DFT results

Cu$_{2}$InGaO$_{4}$ in P-3m1, neutral Cu vacancy (VCu), 32-atom cell
functional: DFT-LDA
calculated width of the largest electronic gap close to E$_{F}$: 0.937 eV
calculated gap between the highest occupied and lowest unoccupied levels: 0.000 eV

Sr$_{2}$Bi$_{2}$O$_{7}$ in Imma, substitutional Sb impurity at the Bi site (SbBi) (site 1 of 2), 1 in 8
functional: HSE
calculated width of the largest electronic gap close to E$_{F}$: 1.796 eV
calculated gap between the highest occupied and lowest unoccupied levels: 1.796 eV

InAsO4 in Cmcm, neutral In vacancy, 36-atom cell
functional: RS-DDH
remark: doubtful
calculated width of the largest electronic gap close to E$_{F}$: 1.834 eV

Pb$_{4}$SnS$_{4}$Se in C2/m, neutral O interstitial ($\mathrm{O_{i}}$), 30-atom cell
functional: HSE
remark: doubtful: the cells may differ in a second way, such as a distortion that only some of them made, so their differences needn't come from the stated change
calculated width of the largest electronic gap close to E$_{F}$: 0.625 eV
calculated gap between the highest occupied and lowest unoccupied levels: 0.625 eV

CuAu-type CuInS$_{2}$, substitutional Ag impurity at the In site (AgIn), 1 in 8
functional: HSE
calculated width of the largest electronic gap close to E$_{F}$: 1.117 eV
calculated gap between the highest occupied and lowest unoccupied levels: 0.000 eV
lab value: undoped CuInS2 (chalcopyrite, I-42d): band gap 1.53 eV (single crystal, 300 K, spectroscopic ellipsometry)

Cd$_{3}$Hg$_{3}$S$_{5}$Te in Cm
functional: PBE0
calculated width of the largest electronic gap close to E$_{F}$: 1.891 eV
calculated gap between the highest occupied and lowest unoccupied levels: 1.891 eV

HfZr4Se10 in C2/m, neutral Se vacancy (site 1 of 5), 30-atom cell
functional: BEEF-vdW
calculated width of the largest electronic gap close to E$_{F}$: 0.793 eV
calculated gap between the highest occupied and lowest unoccupied levels: 0.000 eV

K2Pb2Ge2O7 in P-3
functional: DD-RSH-CAM+SOC
calculated width of the largest electronic gap close to E$_{F}$: 5.219 eV
calculated gap between the highest occupied and lowest unoccupied levels: 5.219 eV

Ag$_{2}$ZnSiTe$_{4}$ in I-42m, substitutional Ga impurity at the Si site (GaSi), 1 in 5
functional: BEEF-vdW
calculated width of the largest electronic gap close to E$_{F}$: 0.205 eV
calculated gap between the highest occupied and lowest unoccupied levels: 0.000 eV

Pb$_{7}$Bi$_{4}$Se$_{13}$ in P-1, neutral Cu interstitial ($\mathrm{Cu_{i}}$), 48-atom cell
functional: HSE
calculated width of the largest electronic gap close to E$_{F}$: 0.776 eV
calculated gap between the highest occupied and lowest unoccupied levels: 0.000 eV
lab value: undoped Pb7Bi4Se13 (monoclinic, C2/m): band gap 0.29 eV

Cs$_{2}$UO$_{4}$ in I4/mmm, substitutional vanadium impurity at the U site, 1 in 5
functional: PBEsol+U
calculated width of the largest electronic gap close to E$_{F}$: 2.603 eV
calculated gap between the highest occupied and lowest unoccupied levels: 0.019 eV

ordered HfS0.25Se0.25Te1.5 in Pm, No. 6, neutral native hafnium interstitial (Hf(i)), 24-atom cell
functional: HSE06+D3(BJ)
calculated width of the largest electronic gap close to E$_{F}$: 0.253 eV
calculated gap between the highest occupied and lowest unoccupied levels: 0.000 eV

BaTiO3 in Amm2, Au substituting for Ti, 1 in 6
functional: r²SCAN
remark: doubtful
calculated width of the largest electronic gap close to E$_{F}$: 0.500 eV
lab value: BaTiO3 (P4mm): band gap 3.2 eV (undoped)

AsS2, neutral S vacancy (next to 1 S) in a sheet, 30-atom cell
functional: HSE
calculated width of the largest electronic gap close to E$_{F}$: 2.446 eV
calculated gap between the highest occupied and lowest unoccupied levels: 2.446 eV

InAl$_{2}$BP$_{4}$ in Amm2, substitutional Be impurity at the B site (BeB), 1 in 4
functional: WC
calculated width of the largest electronic gap close to E$_{F}$: 0.633 eV
calculated gap between the highest occupied and lowest unoccupied levels: 0.000 eV

Ba$_{2}$LaTaO$_{6}$ in R-3
functional: vdW-DF-cx
calculated width of the largest electronic gap close to E$_{F}$: 3.716 eV
calculated gap between the highest occupied and lowest unoccupied levels: 3.716 eV

Cd$_{2}$Zn$_{2}$Se$_{3}$Te in Pm, substitutional As impurity at the Se site (AsSe) (site 5 of 6), 1 in 12
functional: HSE
remark: doubtful: a missing or small moment may come from starting with too little spin, or none
calculated width of the largest electronic gap close to E$_{F}$: 0.834 eV
M$_{tot}$ per cell: 0.000 μ_B
maximum site-projected spin moment: 0.000 μ_B

CuBO$_{2}$ in I-42d, substitutional Al impurity at the B site (AlB), 1 in 10
functional: r²SCAN
calculated width of the largest electronic gap close to E$_{F}$: 0.899 eV
calculated gap between the highest occupied and lowest unoccupied levels: 0.899 eV

Y$_{3}$Sc$_{4}$InN$_{8}$ in Cm, neutral Sc antisite on the Y site (ScY) (site 1 of 3), 32-atom cell
functional: TPSSh
calculated width of the largest electronic gap close to E$_{F}$: 1.149 eV
calculated gap between the highest occupied and lowest unoccupied levels: 1.149 eV

K2CrOF5 in Cmcm, S substituting for F (site 2 of 3), 5% S
functional: HSE
calculated width of the largest electronic gap close to E$_{F}$: 2.304 eV
calculated gap between the highest occupied and lowest unoccupied levels: 2.304 eV
M$_{tot}$ per cell: 5 μ_B
maximum site-projected spin moment: 2.517 μ_B

MgCdHg$_{2}$S$_{4}$ in I-42m, substitutional Zn impurity at the Cd site (ZnCd), 1 in 8
functional: r²SCAN
calculated width of the largest electronic gap close to E$_{F}$: 1.140 eV
calculated gap between the highest occupied and lowest unoccupied levels: 1.140 eV

Cs$_{2}$As$_{3}$ in Fmmm, substitutional Si impurity at the As site (SiAs) (site 2 of 2), 1 in 18
functional: HSE
calculated width of the largest electronic gap close to E$_{F}$: 0.458 eV
calculated gap between the highest occupied and lowest unoccupied levels: 0.458 eV
M$_{tot}$ per cell: 1 μ_B
maximum site-projected spin moment: 0.191 μ_B

InAlAsSb in Pmn2$_{1}$, neutral As antisite on the Al site (AsAl), 32-atom cell
functional: HSE
calculated width of the largest electronic gap close to E$_{F}$: 0.423 eV
calculated gap between the highest occupied and lowest unoccupied levels: 0.423 eV

triclinic CaGe$_{2}$O$_{5}$
functional: GGA-PBEsol
calculated width of the largest electronic gap close to E$_{F}$: 2.693 eV
calculated gap between the highest occupied and lowest unoccupied levels: 2.693 eV